intermetallic MnCo7 (Fm-3m) / DFT-PBEsol / formation energy per atom 0.06 eV atom⁻¹
Mg5ZnTe2SSe3 (P1) / OFR2 / volume 26.5 A^3/atom
In2Al2NAs3 (P3m1) / LAK (remark: doubtful: it includes the strain energy of another functional's geometry) / formation energy per atom -0.30 eV atom⁻¹
YAg (P63/mmc) / DFT (r2SCAN) / c33 77.10 GPa / c44 32.82 GPa / Poisson's ratio from the Hill-averaged bulk and shear moduli 0.412
Ga2Al3As3Sb2 (Imm2), +3% biaxial strain parallel to (001), zero out-of-plane strain / DFT-PBEsol / strain energy per atom 18.60 meV atom⁻¹ / average in-plane stress (σ_xx + σ_yy)/2 (tensile > 0) 3.699 GPa
L21 Co2FeSn / DFT (r2SCAN) (remark: without LO-TO splitting) / highest-frequency Γ mode without LO–TO splitting 233 1/cm
hexagonal WC (P-6m2), +1.6% axial strain in the [0001] direction / DFT-PBEsol / volume 10.4 A^3/atom; vs lab value: unstrained WC (P-6m2): volume = 10.38 Å³/atom (300 K, diffraction)
Hg2SiSe4 (I-4) / DFT-PBEsol / volume 25.5 A^3/atom
BaSrCa2O2Te2 (P3m1), +1.2% biaxial strain parallel to (0001) / DFT (r2SCAN) / a 4.492 Å / c lattice constant 13.72 Å / density ρ 4.101 g/cm³ / average distance from each atom to its closest neighbor 2.487 Å / d_min(Te–first shell) 3.001 Å / largest Te–ligand distance in the first coordination shell 3.002 Å
calcium gold arsenide (Ca2AuAs) (Fm-3m) / DFT (r2SCAN) / density ρ 6.180 g/cm³ / average distance from each atom to its closest neighbor 3.132 Å / a 7.233 Å / avg. NN distance at the As site (8 neighbors) 3.132 Å
lanthanum aluminum tantalum oxide (LaAlTa2O8) (Imm2) / DFT-PBEsol / electron band mass 1.25 m0
silver hafnium iodide (Ag2HfI6) (R-3) / r2SCAN+D3(BJ) / lowest optical phonon frequency at Γ (imaginary shown as negative) 19.29 1/cm
Mg2Sc2Pd (I4/mmm) / DFT-PBEsol / computed electronic band gap 0.00 eV
tantalum tungsten oxide (Ta2WO8) (Cm) / MS-PBEl / volume 14.1 A^3/atom
Ba2AsTaO6 (Fm-3m) / DFT (r2SCAN) / formation energy per atom -2.67 eV atom⁻¹
BaAl2AgGe (I4mm) / BLYP (remark: doubtful: it includes the strain energy of another functional's geometry) / formation energy per atom -0.41 eV atom⁻¹
Ga4PAs2Bi (Amm2) / DFT (r2SCAN) / volume 24.3 A^3/atom
Cd4Zn3S5Te2 (R3m) / DFT (r2SCAN) (remark: doubtful: the gap is so narrow that the bands may be crossed or inverted) / computed electronic band gap 0.06 eV
NaAgCdSnS4 (I-4) / DFT-PBEsol / Hill-averaged shear modulus G_H 12.61 GPa / Young's modulus E in the Hill approximation 34.74 GPa / c11 54.22 GPa / c12 43.32 GPa / c13 41.25 GPa
intermetallic MgYIr2In2 (P-3m1) / hybrid DFT (HSE06) / computed electronic band gap 0.00 eV
SnPbGe2Te6 (P312), -0.5% biaxial strain in the (0001) plane / rVV10 / volume 33.5 A^3/atom
pyrite-type SiO2 (Pa-3) / DFT-PBEsol / K_0 331 GPa; vs lab value: SiO2 (phase not stated): bulk modulus = 38 GPa (silica)
intermetallic RuPd (P-3m1) / PET-OMat-S (machine-learned potential) / formation energy per atom 0.05 eV atom⁻¹
cesium barium arsenide (CsBaAs) (P4/nmm) / DFT (LDA) / lowest optical phonon frequency at Γ (imaginary shown as negative) 26.41 1/cm